DFT results

At the r2SCAN+rVV10 with independent particles and HSE06's gap level, Rb3TaSe4 (space group Pnma) shows a high-frequency dielectric constant ε_∞ in the independent-particle approximation of 4.41, an Abbe's number of 9.9, a polarization anisotropy of the absorption onset of 0.07 eV, a photovoltaic efficiency limit for an absorber thickness of 500 nm of 1.9 % and an abs. coeff. (589 nm) of 0.00 per μm.

According to r2SCAN+rVV10 with independent particles and HSE06's gap, Br3KSn (space group Cmcm) has a high-frequency dielectric constant ε_∞ in the independent-particle approximation of 4.51, an Abbe's number of 9.2, a polarization anisotropy of the absorption onset of 0.53 eV, a photovoltaic efficiency limit for an absorber thickness of 500 nm of 4.9 % and an abs. coeff. (589 nm) of 0.00 per μm.

According to an independent-particle absorption spectrum (r2SCAN+rVV10, shifted to HSE06's gap), LiBaSb (space group P63/mmc) has a high-frequency dielectric constant ε_∞ in the independent-particle approximation of 8.49, a zero-frequency birefringence at the independent-particle level of 0.156, a long-wavelength refractive index (IPA) of 2.91, a polarization anisotropy of the absorption onset of 0.52 eV and a calculated optical absorption edge minus bandgap of 0.23 eV.

At the r2SCAN with independent particles and r2SCAN's gap level, LaOSbZn (space group P4/nmm) shows a high-frequency dielectric constant ε_∞ in the independent-particle approximation of 11.08 and a polarization anisotropy of the absorption onset of 0.53 eV.

At the r2SCAN with independent particles and HSE06's gap level, BK3O13Sb4 (space group P-1) shows a high-frequency dielectric constant ε_∞ in the independent-particle approximation of 3.01, an Abbe's number of 42.1 and an abs. coeff. (589 nm) of 0.00 per μm.

According to r2SCAN+rVV10 with independent particles and r2SCAN+rVV10's gap, BiIS (space group P3m1) has a high-frequency dielectric constant ε_∞ in the independent-particle approximation of 9.61 and a polarization anisotropy of the absorption onset of 0.00 eV.

At the an independent-particle absorption spectrum (r2SCAN, shifted to HSE06's gap) level, calcite-type AlBO3 (space group R-3c) shows a high-frequency dielectric constant ε_∞ in the independent-particle approximation of 2.92, a zero-frequency birefringence at the independent-particle level of 0.067, a long-wavelength refractive index (IPA) of 1.71, a birefringence at 589 nm (if below the direct band gap) of 0.069, a sub-direct-gap refractive index n(589 nm) of 1.72 and a polarization anisotropy of the absorption onset of 0.11 eV.

According to an independent-particle absorption spectrum (r2SCAN+rVV10, shifted to HSE06's gap), LiCu2VS4 (space group P-42m) has a high-frequency dielectric constant ε_∞ in the independent-particle approximation of 5.98, a zero-frequency birefringence at the independent-particle level of 0.300, a long-wavelength refractive index (IPA) of 2.44, a polarization anisotropy of the absorption onset of 0.07 eV and a calculated optical absorption edge minus bandgap of 0.70 eV.

According to r2SCAN with independent particles and HSE06's gap, HgO3Te (space group Pnma) has a high-frequency dielectric constant ε_∞ in the independent-particle approximation of 4.63, an Abbe's number of 19.5, a polarization anisotropy of the absorption onset of 0.03 eV and an abs. coeff. (589 nm) of 0.00 per μm.

At the r2SCAN+rVV10 with independent particles and r2SCAN+rVV10's gap level, AgAsK2 (space group Cmcm) shows a high-frequency dielectric constant ε_∞ in the independent-particle approximation of 7.30 and a polarization anisotropy of the absorption onset of 0.15 eV.

At the r2SCAN with independent particles and HSE06's gap level, Br3Rb (space group R-3m) shows a high-frequency dielectric constant ε_∞ in the independent-particle approximation of 4.09, a polarization anisotropy of the absorption onset of 0.00 eV, a photovoltaic efficiency limit for an absorber thickness of 500 nm of 1.8 % and an abs. coeff. (589 nm) of 0.00 per μm.

At the an independent-particle absorption spectrum (r2SCAN, shifted to HSE06's gap) level, Ge2TeSe (space group R3m) shows a high-frequency dielectric constant ε_∞ in the independent-particle approximation of 29.01, a polarization anisotropy of the absorption onset of 0.15 eV and a calculated optical absorption edge minus bandgap of 0.08 eV.

According to r2SCAN with independent particles and r2SCAN's gap, Sb4SiSnZn2 (space group I-4) has a high-frequency dielectric constant ε_∞ in the independent-particle approximation of 15.89 and a polarization anisotropy of the absorption onset of 0.02 eV.

According to r2SCAN+rVV10 with independent particles and HSE06's gap, AlBaFGe (space group P3m1) has a high-frequency dielectric constant ε_∞ in the independent-particle approximation of 9.67, a polarization anisotropy of the absorption onset of 0.04 eV, a photovoltaic efficiency limit for an absorber thickness of 30 nm of 7.0 % and an abs. coeff. (589 nm) of 7.56 per μm.

At the an independent-particle absorption spectrum (r2SCAN, shifted to HSE06's gap) level, T2-MgAl2C2 (space group P-3m1) shows a high-frequency dielectric constant ε_∞ in the independent-particle approximation of 6.91, a zero-frequency birefringence at the independent-particle level of 0.196, a long-wavelength refractive index (IPA) of 2.63, a polarization anisotropy of the absorption onset of 0.01 eV and a calculated optical absorption edge minus bandgap of 1.34 eV.

At the r2SCAN with independent particles and HSE06's gap level, BCN (space group Amm2) (gap: HSE06, wavelength: 589, thickness: 500) shows a high-frequency dielectric constant ε_∞ in the independent-particle approximation of 6.88.

According to r2SCAN+rVV10 with independent particles and r2SCAN+rVV10's gap, rhombohedral perovskite GeI3Rb has a high-frequency dielectric constant ε_∞ in the independent-particle approximation of 7.61 and a polarization anisotropy of the absorption onset of 0.25 eV.

According to r2SCAN with independent particles and HSE06's gap, cubic OSZr has a high-frequency dielectric constant ε_∞ in the independent-particle approximation of 6.55, an Abbe's number of 18.1, a polarization anisotropy of the absorption onset of 0.00 eV and an abs. coeff. (589 nm) of 0.00 per μm.

At the an independent-particle absorption spectrum (r2SCAN, shifted to HSE06's gap) level, CaCdO2 (space group I41/amd) shows a high-frequency dielectric constant ε_∞ in the independent-particle approximation of 4.10, a zero-frequency birefringence at the independent-particle level of 0.011, a long-wavelength refractive index (IPA) of 2.03, a polarization anisotropy of the absorption onset of 0.09 eV and a calculated optical absorption edge minus bandgap of 1.01 eV.

Experiment gives SSn (Pnma) an electronic permittivity of 19 (single crystal, along b, 300 K, oscillator fit to polarised far-infrared reflectivity). At the r2SCAN+rVV10 with independent particles and HSE06's gap level, SSn (space group Cmc21) shows a high-frequency dielectric constant ε_∞ in the independent-particle approximation of 24.39, a polarization anisotropy of the absorption onset of 0.00 eV, a photovoltaic efficiency limit for an absorber thickness of 30 nm of 8.8 % and an abs. coeff. (589 nm) of 41.73 per μm.

According to r2SCAN with independent particles and HSE06's gap, CsPb2Ta3O10 (space group Amm2) (gap: HSE06, wavelength: 589, thickness: 500) has a high-frequency dielectric constant ε_∞ in the independent-particle approximation of 4.53.

At the r2SCAN+rVV10 with independent particles and HSE06's gap level, AgCl6Rb2Sc (space group Fm-3m) shows a high-frequency dielectric constant ε_∞ in the independent-particle approximation of 3.11, an Abbe's number of 32.8, a polarization anisotropy of the absorption onset of 0.00 eV and an abs. coeff. (589 nm) of 0.00 per μm.

According to an independent-particle absorption spectrum (r2SCAN, shifted to HSE06's gap), KMgAs (space group P4/nmm) has a high-frequency dielectric constant ε_∞ in the independent-particle approximation of 6.34, a polarization anisotropy of the absorption onset of 0.43 eV and a calculated optical absorption edge minus bandgap of 0.08 eV.

According to an independent-particle absorption spectrum (r2SCAN, shifted to HSE06's gap), Mo2CF2 (space group P-3m1) has a high-frequency dielectric constant ε_∞ in the independent-particle approximation of 24.81, a polarization anisotropy of the absorption onset of 0.02 eV, an abs. coeff. (1310 nm) of 10.91 per μm, an optical birefringence at 1310 nm of 4.444, an index of refraction at 1310 nm of 8.16 and a calculated optical absorption edge minus bandgap of 0.09 eV.